DFT results

With r²SCAN, we obtain for the (010) surface of elemental silicon (Si) (#11) (hydrogen-terminated film, 5.8 Å thick) a calculated bandgap energy of 2.6 eV. In experiments on bulk Si (phase not stated), the band gap is 1.17 eV (near 0 K).
With GW (G0W0@r²SCAN), we obtain for Zr4SO3H4Br4 (#160) a calculated bandgap energy of 4.3 eV.
With HISS, we obtain for a film, in (100) orientation, of SrCu2As2 (slab thickness of about 11 Å, indexed in the ordered cell, Cu atoms nearest the surface replaced with Ni) a calculated bandgap energy of 0.0 eV.
Calculations on a (010)-oriented Ba6Mg5Ag surface (#65) (9.0 Å thick film) with r²SCAN yield a calculated bandgap energy of 0.0 eV.
With HISS, we obtain for MoPt3Cu2 (P4/mmm) a calculated bandgap energy of 0.0 eV.
With r²SCAN, we obtain for Ba2ZnBi2 (#36) a calculated bandgap energy of 0.2 eV.
Calculations on the (010) surface of BaMg2S3 (Immm) (12.9 Å film) with HSEsol yield a calculated bandgap energy of 2.7 eV.
Calculations on a (010)-oriented Ba2PtAuAl4 surface (#38) (4.3 Å thick film) with HSE06 yield a calculated bandgap energy of 0.0 eV.
With r²SCAN, we obtain for the (010) surface of calcium dioxide (CaO2) (#15) (8.9 Å thick film) a calculated bandgap energy of 2.6 eV.
Calculations on a film, in (110) orientation, of NbWMo (~8 Å thick ({10-10} of the parent hexagonal lattice), outermost W replaced by Ta) with MS-PBEl yield a calculated bandgap energy of 0.0 eV.
With HISS, we obtain for strontium zincate (SrZnO2) (#152) a calculated bandgap energy of 4.7 eV. Experimentally, SrZnO2 (Pnma) has a band gap of 3.95 eV (nanostructure, optical absorption edge).
With PBEsol, we obtain for a film, in (10-10) orientation, of MgSc2SnO6 (slab thickness of about 9 Å, indexed in the ordered cell, Sc atoms nearest the surface replaced with Ga) a calculated bandgap energy of 1.2 eV.